First-principles data

1. NbMoB4 [Immm, orthorhombic]: PET-OMAD-S (machine-learned potential) K_0 273 GPa
2. WMo3Te8 [Pmm2, orthorhombic], iodine incorporated on the tellurium sublattice (I(Te)) (site 3 of 4), 1-in-16 replacement: rVV10 substitution energy 0.52 eV
3. PtNiSi2 [Pmc21], Pd substituting for Ni, 1 in 8: AM05 (remark: doubtful: it includes the strain energy of another functional's geometry) substitution energy 0.13 eV
4. V3B4 [Immm, orthorhombic], (100) face, t_film = 4.4 Å: LDA density of states within about 0.2 eV of the Fermi energy 0.576 states/eV per atom
5. LiNbO3-type lithium tantalate, (11-20) face, t_film = 5.2 Å: PBE ionisation energy 6.32 eV
6. La5Sb3 [P6_3/mcm, hexagonal]: r²SCAN density of states within about 0.4 eV of the Fermi energy 0.938 states/eV per atom
7. Li2IrGa [F-43m], Si substituting for Ga, 1 in 8: LDA (remark: doubtful: it includes the strain energy of another functional's geometry) substitution energy -0.72 eV
8. α-tin monoxide [P4/nmm, tetragonal], neutral oxygen vacancy defect (Vac(O)), 32-atom supercell at +0.5% (001) epitaxial strain: PBE+D3(BJ) density of states within about 0.4 eV of the Fermi energy 0.054 states/eV per atom
9. MoSn2 [P6222], (0001) surface, 4.9 Å film: SCAN computed bandgap 0.00 eV
10. CoSn2 [I4/mcm]: PBEsol density of states within about 0.2 eV of the Fermi energy 0.487 states/eV per atom
11. LaSO [Cmce]: PBEsol volume 18.8 Å³/atom; vs experimental value: volume = 19.43 Å³/atom (diffraction)
12. GaAlSb2 [Pmc21]: r²SCAN volume 29.2 Å³/atom
13. portlandite CaH2O2, 2D sheet, 2 ML: PBE+D3(BJ) ionisation energy 4.84 eV
14. Y2ScInAl8N12 [Cm, monoclinic]: PET-OMAD-S (machine-learned potential) formation enthalpy -1.40 eV per atom
15. ZnGeCSe [R3m, rhombohedral], (11-20) face, t_film = 5.3 Å: PBE electron affinity χ 4.33 eV
16. MoRe [R-3m, rhombohedral]: PET-OMat-S (machine-learned potential) volume 15.5 Å³/atom